Simulation summary

CuBS2 [I-42d], +3% uniaxial strain along [001] by GLLB-SC => calculated smallest direct gap 3.405 eV [lab value: unstrained CuBS2 (I-42d): band gap 3.61 eV (powder, UV-Vis diffuse reflectance)]
Cu<sub>3</sub>Pt<sub>2</sub>Rh [P4/mmm, #123] by LDA => net moment 0.0 μB per atom
Sn<sub>5</sub>Sr [P6/mmm, #191] by rev-vdW-DF2 => volume 30 Å³ per atom
Ag4TeSe [P4mm] by r2SCAN+rVV10 (remark: doubtful: it includes the strain energy of another functional's geometry) => energy of formation 0.0 eV per atom